Calculated properties

Compound & Space group & Case & Functional & Remark & Result & experiment \\
\hline
NaTmS2O8 & P21/m, #11 & - & DFT-PBEsol & - & highest spin magnetic moment among all atomic sites 1.824 μ_B & - \\
TiNbCAs & P-3m1 & (11-20) surface, 8.1 Å film & DFT-HSE06 & - & work function φ 4.2 eV & - \\
CuPd6AuSn4 & P-3m1, #164 & Ag substitutional on Au, on 1 of 4 sublattice sites & r2SCAN+SOC & - & density of states within about 0.4 eV of the Fermi energy 0.334 states/eV per atom & - \\
HfZrGe2 & R-3m, #166 & neutral Hf antisite on the Zr site, simulation box of 28 atoms & r2SCAN+SOC & - & density of states within about 0.4 eV of the Fermi energy 0.211 states/eV per atom & - \\
Y3Pd8Au & Cm, #8 & - & DFT-r2SCAN & - & density of states within about 0.4 eV of the Fermi energy 0.446 states/eV per atom & - \\
Ni2AuCu & P4mm, #99 & - & DFT-r2SCAN & - & magnetization M 0.3 Bohr magnetons per atom & - \\
Sc4GeTe4 & C2/m & - & DFT-HSE06 & - & density of states within about 0.4 eV of the Fermi energy 0.073 states/eV per atom & - \\
VSnS4 & Imma, #74 & neutral Sn antisite on the vanadium site, simulation box of 36 atoms & DFT-PBEsol & - & density of states within about 0.4 eV of the Fermi energy 0.436 states/eV per atom; cell spin magnetic moment 0.000 μ_B; highest spin magnetic moment among all atomic sites 0.000 μ_B & - \\
FrCuAs & C2/m & - & PET-MAD-S 1.6 (machine-learned potential) & - & V/N 32 Å³/atom & - \\
Zr5S8 & R-3m, #166 & neutral S monovacancy (3-fold site), supercell size: 26 atoms, chemical potential limit: Zr-rich & DFT-PBEsol & - & defect formation energy 1.0 eV & - \\
TaNi3 & P63/mmc, #194 & vanadium substitutional on Ta, on 1 of 6 sublattice sites & DFT-HSE06 & - & density of states within about 0.4 eV of the Fermi energy 0.321 states/eV per atom & - \\
MgHgSe2(1 1 0) slab & I-42d, #122 & 6.4 Å slab & HSE12 & - & ionisation energy 6.4 eV & - \\
post-perovskite CaSnO3(1 1 0) slab & - & 12.0 Å slab & mBEEF & - & ionisation energy 6.0 eV & CaSnO3 (Pnma): ionisation energy 8.305 eV (film, 12 nm, in situ UPS) \\
MgCuZn2Se4(1 0 0) slab & I-42m, #121 & 11.2 Å slab & DFT-PBEsol & - & theoretical electronic band gap 1.0 eV & - \\
BaYZn2Ge2 & P63/mmc & Ag substituting for Zn, 1 in 12 & DFT-HSE06 & doubtful: it includes the strain energy of another functional's geometry & energy of substitution 0.1 eV & - \\
Mg6In2Ga & P-62m & (10-10) surface, 20.8 Å film & HSEsol+SOC & doubtful: it includes the strain energy of another functional's geometry & surface energy per unit area 0.8 J/m² & - \\
W3RhB3 & Cmcm, #63 & S substitutional on B (next to 2 B), on 1 of 18 sublattice sites & DFT (LDA) & doubtful: it includes the strain energy of another functional's geometry & energy of substitution 3.4 eV & - \\
SrMg2Rh(11-20) slab & R3m, #160 & 4.6 Å slab & DFT-HSE06 & doubtful & work function φ 3.1 eV & - \\
BaPbSn2O6 & Pmm2, #25 & - & r2SCAN+rVV10 & - & theoretical largest E_g near the Fermi energy 1.920 eV; theoretical E_LUMO − E_HOMO 1.920 eV & - \\
BeP2 & C2/c & (001) surface, 11.2 Å film & DFT-HSE06 & - & surface energy per unit area 1.5 J/m² & - \\
Zn3S2Te & P63mc, #186 & - & DFT-r2SCAN & - & V/N 22 Å³/atom & - \\
Fe2Co2Pd & - & (101) slab, approximately 11 Å thick, indexed in the ordered unit cell, with Mn on the outermost Co sites & DFT-r2SCAN & - & density of states within about 0.2 eV of the Fermi energy 0.547 states/eV per atom; electron spin polarization in an energy window around E_F -51.89 %; highest spin magnetic moment among all atomic sites 4.061 μ_B & - \\
AlB3N4(11-20) slab & R3m, #160 & 4.0 Å slab & PET-MAD-S 1.6 (machine-learned potential) & - & surface energy per unit area 1.9 J/m² & - \\
La2Cu4AlSn3 & P-4m2 & neutral Al-on-La antisite, 30-atom cell & DFT-r2SCAN & - & density of states within about 0.4 eV of the Fermi energy 0.364 states/eV per atom & - \\
Cd4Zn4Te3S5 & Cm, #8 & - & Stillinger-Weber (force field) & - & modulus of rigidity (Hill average) 33.93 GPa; Hill-averaged Young's modulus 87.59 GPa; Γ-point frequency of the computational cell's topmost phonon branch 421.7 cm^-1; ΔH_mix relative to CdZnTe2 (P3m1) and CdZnS2 (P3m1) 27.62 meV atom⁻¹; polycrystalline Poisson's ratio ν (Hill average) 0.291; aggregate compressional wave velocity V_P 4.742 km s⁻¹ & - \\
LaCeIr2Ga6 & Amm2, #38 & - & DFT-PBEsol & - & formation enthalpy -0.6 eV per atom & - \\
GaAlPAs & Pmm2, #25 & - & DFT-r2SCAN & - & a-axis lattice constant 3.936 Å; b-axis length 3.936 Å; unit-cell edge length c 5.563 Å & - \\
Cu3AsS4 & P-43m & Mn substituting for Cu, 1 in 12 & PBEsol+DMFT & - & largest screened d-shell local moment in the paramagnetic phase 4.310 μ_B; instantaneous d-shell moment (maximum over sites) 4.371 μ_B & - \\
FePt4Pd & - & (101) film, about 11 Å thick, with Co for the outermost Pt & DFT-PBEsol & - & work function φ 4.7 eV & - \\
Ta3W & R-3m, #166 & neutral Ta monovacancy, simulation box of 32 atoms & DFT-HSE06 & - & density of states within about 0.4 eV of the Fermi energy 0.825 states/eV per atom & - \\
NaFeS2O8 & C2/m & neutral Fe-on-S antisite, 36-atom cell & DFT-PBEsol & not the ground state & cell spin magnetic moment 17 μ_B; highest spin magnetic moment among all atomic sites 3.840 μ_B & - \\
B8C4SeS3 & C2, #5 & - & DFT-PBEsol & - & formation enthalpy -0.2 eV per atom & - \\